First-principles data

NiAg3 (P4/mmm) / PET-OMat-S (machine-learned potential) / volume per atom: 15.9 Å3/atom
Mg5O2Te3 (I-4m2) / HSE06 hybrid DFT / volume per atom: 22.4 Å3/atom
scheelite-type ScVO4 (I4_1/a), -1.5% biaxial strain in the (001) plane / vdW-DF2 / volume per atom: 11.1 Å3/atom; vs measured: unstrained ScVO4 (I41/amd): volume 11.72 Å³/atom (diffraction)
ZrMnZn4 (F-43m) / MACE-MPA-0 (machine-learned potential) / volume per atom: 15.5 Å3/atom